DFT results

r2SCAN+rVV10 gives HfTiCF$_2$ (space group P3m1, #156) an E$_{form}$ of -2.4 eV/atom.
r2SCAN+rVV10 gives rhombohedral GeSe (space group R3m) an electron DOS mass of 0.74 m_e, a lightest principal electron mass of 0.16 m_e, a m*$_e$ along the heaviest axis of 0.34 m_e, an energy of the next band above the CBM at the same k-point, relative to the CBM of 0.75 eV, a hole DOS mass of 1.47 m_e and a smallest principal effective mass of holes of 0.20 m_e.
PET-OMat, anharmonic (SCPH) (on a structure that the potential relaxed and DFT didn't) predicts that LuAcCl$_6$ (space group P-6, #174) (temperature: 300) has a lowest static mode wavenumber in the superlattice at 300 K from SCPH using a machine-learned force field of 27 1/cm, a static frequency of the softest cell-doubling mode at 300 K (SCPH, machine-learned potential) of 27 1/cm, a static ω(Γ) of the lowest optical mode, if IR-active, at T = 300 K (SCPH, MLIP) of 34 1/cm, an anharmonicity metric σ$_A$ (MLFF-based SCPH, T = 300 K) of 0.33, a SCPH phonon free energy at 300 K using a machine learning interatomic potential of -35.3 meV per atom and a lowest temperature of dynamical stability from SCPH with an MLIP of 0.0 K.
GGA-PBE gives Sr3BiO (space group Pm-3m) a theoretical density of 5.73 g cm⁻³, an energy relative to competing phases of 115 meV per atom, an E$_{coh}$ of 3.57 eV/atom and a total density of states (TDOS) at E$_F$ of 0.57 per eV per atom.
a calculation of effective masses (r2SCAN on HSE06+D3's structure, without spin-orbit coupling) predicts that LaIn2I5 (space group Amm2) has a smallest principal effective mass of holes of 0.28 m_e, a hole DOS mass of 1.45 m_e, an energy separation to the next band at the valence band maximum of 0.17 eV, a smallest energy separation to the next band among states near the valence band maximum of 0.01 eV and a magnitude of the exchange splitting of the valence band edge of 0.00 eV.
r2SCAN+U, averaged at 300 K predicts that La$_2$CoFeO$_6$ (space group C2/m, #12) has a mean hole effective mass m$_h$* of 0.93 m_e.
r2SCAN+rVV10 predicts that CaAlNbO$_5$ (space group C2/c, #15) has a theoretical density of 4.00 g cm⁻³ and an E$_{coh}$ of 6.62 eV/atom.
r2SCAN+rVV10 gives GaZrS$_3$ (space group R3m, #160) a κ-weighted median phonon MFP (r2SCAN, BTE, 300 K) of 67.3 nm, a r2SCAN-BTE orientationally averaged lattice thermal conductivity at 300 K in the isotopically pure limit of 12.96 W/m·K and a relative weight of four-phonon processes in the scattering of heat-conducting phonons at 300 K (r2SCAN Boltzmann transport) of 8 %.
r²SCAN gives MgIn2F4 (space group I4/mmm) an E$_{form}$ of -2.6 eV/atom.
GGA-PBEsol predicts that LiMgPdAl (space group F-43m, #216) has a lowest principal resistivity ρ$_{min}$ at 300 K (phonon scattering only) of 5.47 micro-ohm cm, a ρ$_{max}$/ρ$_{min}$ over crystal directions of 1.00, a Ziman resistivity ρ$_e$-ph at T = 77 K of 0.72 micro-ohm cm, a relative temperature coefficient of the electron-phonon resistivity, d(ln ρ)/dT, at 300 K of 0.39 % per K, a Drude relaxation time at 300 K of 15.7 fs and a ħω_p (PBEsol) of 7.55 eV.
r2SCAN+rVV10 predicts that vacancy-ordered double perovskite Cs$_2$ZrI$_6$ has an E$_{form}$ of -1.5 eV/atom.
r²SCAN gives YRuB$_2$ (space group Pnma, #62) a V/N of 12 Å³/atom.
r2SCAN, from the Fermi surface gives CsRh$_2$Cd$_4$ (space group P4/mmm, #123) an average plasma frequency ω$_p$ of 3.41 eV.
r²SCAN predicts that IrGeP (space group Pmn21) has a high-frequency dielectric constant ε$_∞$ of 19.59.
GGA-PBEsol gives Lu$_4$ReTe$_2$ (space group I4/mcm, #140) an E$_{form}$ of -0.8 eV/atom.
r²SCAN gives TiPt$_3$ (space group I4/mmm, #139) a magnetic moment of 0.0 μ_B/atom.
PBE+U gives MgMn2F6 (space group R3) a V/N of 14 Å³/atom.
r²SCAN gives Ca$_2$NiCu$_3$Si$_4$ (space group P-4m2, #115) a theoretical density of 4.65 g cm⁻³, an E$_{coh}$ of 4.39 eV/atom and a total density of states (TDOS) at E$_F$ of 0.383 per eV per atom.
r²SCAN gives LaLu5Os2Rh2 (space group P4/mmm) a calculated electronic band gap of 0.0 eV.
r²SCAN predicts that CdAs$_2$O$_6$ (space group P-31m, #162) has a V/N of 11 Å³/atom. When it is measured, the volume is 10.91 Å³/atom (293 K, diffraction).
DD-r2SCANH with spin-orbit coupling gives CsNaPbF$_6$ (space group F-43m, #216) a calculated electronic band gap of 9.2 eV.
r²SCAN predicts that Er$_2$NiSn$_6$ (space group Cmmm, #65) (remark: 4f moments left out) has a magnetic moment of 0.0 μ_B/atom.
Boltzmann equation in PET-MAD, on a structure that the potential relaxed and DFT didn't predicts that LaSBr (space group P2$_1$/c, #14) (temperature: 300) has an average phonon thermal conductivity at 300 K from Boltzmann transport with an ML potential of 1.52 W/m·K, a κ$_{ph}$ at 300 K along the most thermally conductive direction, from the BTE using a machine learning potential (MLP) of 1.74 W/m·K, a lattice contribution to the thermal conductivity at 300 K, minimized over direction (Boltzmann equation, ML interatomic potential) of 1.19 W/m·K, a highest-to-lowest directional ratio of lattice thermal conductivity κ$_l$ at 300 K obtained by solving the BTE with a machine learning potential (MLP) of 1.46, a mean phonon thermal conductivity κ$_{ph}$ at 300 K for isotopically pure material (Boltzmann transport, machine-learned force field) of 1.53 W/m·K and a MLIP-predicted mean relative line width of the phonon modes at 300 K from the Peierls-Boltzmann equation of 2.6 %.
vdW-DF-cx predicts that PdTe (space group R-3m, #166) has a V/N of 22 Å³/atom. In the lab, PdTe (P63/mmc) shows a volume of 21.17 Å³/atom (diffraction).
r²SCAN predicts that AgO (space group P6$_2$22, #180) has a spectral width of the hyperbolic region of 0.00 eV, a C* (CIE L*C*h) of 14, a lightness L* of 63, a CIELAB a* of 10, a CIE b* of -10 and a lowest principal plasma energy of 3.25 eV.
r2SCAN, from the optical spectrum predicts that Ca$_2$BrF$_2$ (space group P4mm, #99) has an intraband plasma frequency of 1.74 eV.
GGA-PBEsol predicts that Cs$_2$LiAlCl$_6$ (space group Fm-3m, #225) has a theoretical density of 3.43 g cm⁻³.
r2SCAN+rVV10 predicts that defect chalcopyrite ZnGa$_2$Se$_4$ (space group I-4, #82) has a Fröhlich polaron coupling constant α$_e$ of conduction-band electrons of 0.39, a large electron polaron binding energy of 11.7 meV, a Fröhlich coupling constant for holes of 0.78, a large hole polaron binding energy of 23.5 meV, an average LO phonon energy of 30 meV and a static dielectric constant ε$_0$ in the Fröhlich polaron model of 9.8.
derived from perturbation theory for the dielectric response (r2SCAN) predicts that Rb$_2$NiP$_2$ (space group Cmcm, #63) has a maximum principal refractive index n$_{max}$ of 3.11 and an average Ni BEC of -0.62 e.
r²SCAN gives barite-type SrSO$_4$ a V/N of 13 Å³/atom. In experiments on it, the volume is 12.83 Å³/atom (diffraction).
HSE gives CsP$_2$ON$_3$ (space group Ima2, #46) a calculated smallest direct band-gap energy E$_g$,dir of 5.48 eV.
r2SCAN, from the optical spectrum predicts that Sr$_2$Mg$_{17}$ (space group R-3m, #166) has an intraband plasma frequency of 3.99 eV.